Computed values

In₂SiGeO₇ (Cm, no. 8) was studied in GGA-PBEsol, where its Si–neighbour distance averaged over the 4 closest atoms equals 1.644 Å and its Ge–neighbour distance averaged over the 4 closest atoms equals 1.756 Å. Within r²SCAN+D3(BJ), a 2D slab of ordered InTe₀.₅Se₀.₅ (P3m1, no. 156) (N = 3 layers) is found to have an energy of cleavage of 0.25 J/m². Within HSE06@PBE, a 2D slab of 2H-molybdenum ditelluride (1-layer) is found to have a calculated minimum direct band gap of 1.672 eV. As measured, bulk MoTe2 (P63/mmc) has a smallest direct gap of 1.06 eV (spectroscopic ellipsometry). As4S4TeSe (Imm2) was studied in PET-OMat-S+D3(BJ) (machine-learned potential) (remark: doubtful: it relaxed to a cell whose proportions differ from the given one's by over 8%), where its V/N equals 24.8 A^3/atom.